DFT results

CsKMoOF$_{5}$ (space group Imm2), (010) biaxial strain, ε = +2% by SevenNet-l3i5 (machine-learned potential) -> ΔE vs. the undeformed cell 0.478 meV atom⁻¹, average in-plane stress (σ$_{xx}$ + σ$_{yy}$)/2 (tensile > 0) 0.173 GPa
La$_{2}$CoAuC (space group P4/mmm) by PBEsol (remark: doubtful: the average over energy may be far from the value at the Fermi level itself, and can even change the other way) -> density of states N(E) averaged over approximately E$_{F}$ ± 0.2 eV 0.561 states/eV per atom
RuCu$_{2}$ (space group Cmcm) by PBEsol -> bulk modulus B 206 GPa
cadmium sulphide (space group R3m), +1.5% strain applied along the [1$\bar{1}$00] axis by HSE06 -> lattice parameter c 50.73 Å, ρ 4.675 g/cc, average nearest-neighbour interatomic distance 2.552 Å, d$_{min}$(S–first shell) 2.552 Å, d$_{max}$ from S to its first coordination shell 2.559 Å, average Poisson strain -0.525 %; vs experimental value: unstrained CdS (wurtzite, P63mc): density = 4.84 g/cm³
CaZn2O3 (space group Immm), at 10 GPa by B3LYP -> theoretical min. direct gap 4.325 eV
GaBiS (space group R$\bar{3}$m) by rev-vdW-DF2 -> density of states N(E) averaged over approximately E$_{F}$ ± 0.2 eV 0.263 states/eV per atom
osmium tetroxide (space group I$\bar{4}$2m) by MVS (remark: doubtful) -> hole eff. mass (directional harmonic avg.) 5.662 mₑ
NbNi3 (space group P63/mmc) by r2SCAN -> average volume per atom 12.0 A^3/atom; vs experimental value: NbNi3 (Pmmn): volume = 12.44 Å³/atom (diffraction)
AgCu$_{2}$Al (space group Pm), +2.4% strain applied along the [010] axis by PBEsol -> theoretical energy band gap 0.00 eV
Mn4Rh4CuIr3Si4 (space group P-43m) by r2SCAN -> theoretical energy band gap 0.00 eV
Sc$_{2}$BC$_{2}$ (space group I4/mmm) by LDA -> lowest ω$_{opt}$(Γ) (< 0 if imaginary) 216.4 1/cm
Mg$_{2}$RuFeO$_{6}$ (space group R3), R3 configuration, 77% heteroatomic pairs by HSE06 (remark: doubtful: it includes the strain energy of another functional's geometry) -> E − E(R3 order, 100% unlike pairs) -153.0 meV atom⁻¹
ordered In$_{0.5}$Ga$_{2.5}$BP$_{4}$ (space group R3m), -1.6% strain applied along the [0001] axis by r2SCAN -> ΔE vs. the undeformed cell 3.161 meV atom⁻¹, uniaxial stress (tension positive) -3.335 GPa
Cs2K2HgSb2 (space group R-3m) by PBEsol -> bulk modulus B 12 GPa
AsTe (space group Fm$\bar{3}$m), +1% [001] uniaxial strain, lateral dimensions fixed by LDA -> density of states N(E) averaged over approximately E$_{F}$ ± 0.2 eV 0.504 states/eV per atom, average v$_{F}$ 15.66 10⁵ m/s, ΔE vs. the undeformed cell 1.243 meV atom⁻¹, uniaxial stress (tension positive) 1.618 GPa
CeNiAl (space group P-62m) by r2SCAN (remark: doubtful: the average over energy may be far from the value at the Fermi level itself, and can even change the other way) -> density of states N(E) averaged over approximately E$_{F}$ ± 0.2 eV 0.857 states/eV per atom
La$_{2}$SbSe (space group Fd$\bar{3}$m), (001) biaxial strain, ε = +1.2% by PET-MAD-S 1.6 (machine-learned potential) -> average volume per atom 32.3 A^3/atom
W$_{2}$GaC (space group P6$_{3}$/mmc), fixed Cr$_{2}$GaC cell by PBEsol -> elastic stiffness coefficient c$_{33}$ 684.6 GPa, elastic stiffness coefficient c$_{44}$ 323.9 GPa, Poisson's ratio (Voigt–Reuss–Hill average) 0.391, longitudinal sound speed in the polycrystalline material 5.392 km s⁻¹, v$_{t}$ (polycrystal) 2.281 km s⁻¹, θ$_{D}$ from elastic constants 348.1 K
AgTlS2 (space group Amm2) by r2SCAN -> formation energy -0.17 eV per atom
Ta$_{4}$VWMn$_{2}$ (space group P4/mmm), (001) biaxial strain, ε = +3% by r2SCAN (remark: doubtful) -> ΔE vs. the undeformed cell 35.26 meV atom⁻¹
Pd$_{5}$AuSn$_{3}$ (space group P6$_{3}$/mcm), under an applied pressure of 2.5 GPa by r2SCAN -> volume change -1.614 %
ZnGaAlS4 (space group I-4), +2.4% biaxial strain in the (001) plane by r2SCAN -> hole eff. mass (directional harmonic avg.) 0.612 mₑ, ΔE vs. the undeformed cell 4.593 meV atom⁻¹, average in-plane stress (σ$_{xx}$ + σ$_{yy}$)/2 (tensile > 0) 1.491 GPa
Li$_{4}$TiS$_{4}$ (space group I$\bar{4}$2m) by PBEsol -> hole eff. mass (directional harmonic avg.) 1.656 mₑ, Voigt–Reuss–Hill shear modulus 13.58 GPa, Young's modulus (Voigt–Reuss–Hill average) 34.94 GPa, elastic stiffness coefficient c$_{11}$ 60.80 GPa, elastic stiffness coefficient c$_{12}$ 15.35 GPa
Mn$_{2}$Co$_{3}$Si (space group P$\bar{3}$m1) by PBEsol -> density of states N(E) averaged over approximately E$_{F}$ ± 0.2 eV 0.324 states/eV per atom, DOS spin polarization near E$_{F}$ 97.88 %, maximum site-projected spin moment 2.871 μB
Re3FeCo4 (space group I4/mmm) by PBEsol -> density of states N(E) averaged over approximately E$_{F}$ ± 0.4 eV 1.053 states/eV per atom, Voigt–Reuss–Hill shear modulus 157.4 GPa, Young's modulus (Voigt–Reuss–Hill average) 405.0 GPa, ω$_{max}$(Γ) of the simulation cell 261.2 1/cm, maximum site-projected spin moment 1.905 μB, Poisson's ratio (Voigt–Reuss–Hill average) 0.287
Rh5Pt (space group P-62m), on the lattice of Pd5Pt by HSE12s -> density of states N(E) averaged over approximately E$_{F}$ ± 0.2 eV 1.041 states/eV per atom
TiCrB$_{4}$ (space group P6/mmm) by HSE06 -> formation energy -0.55 eV per atom
La$_{3}$Au$_{2}$Si$_{4}$ (space group C2/m) by r2SCAN -> θ$_{D}$ from elastic constants 324.5 K
Co$_{4}$Pd$_{3}$Pt$_{2}$ (space group C2/m), fixed Co$_{4}$Pd$_{3}$Ni$_{2}$ cell by HSE06 -> theoretical energy band gap 0.00 eV
chlorine (space group C2/m) by PBEsol+D3 (remark: doubtful: it includes the strain energy of another functional's geometry) -> relative total energy (P21/c phase taken as zero) 12.41 meV atom⁻¹
Fe$_{3}$PtNi$_{4}$ (space group C2/m), (010) biaxial strain, ε = -4.5% by PET-OMat-S (machine-learned potential) -> ΔE vs. the undeformed cell 31.98 meV atom⁻¹, average in-plane stress (σ$_{xx}$ + σ$_{yy}$)/2 (tensile > 0) -9.446 GPa
BaCdAsF (space group P4/nmm), +0.75% strain applied along the [001] axis by HSE06 -> theoretical min. direct gap 1.720 eV, hole eff. mass (directional harmonic avg.) 0.413 mₑ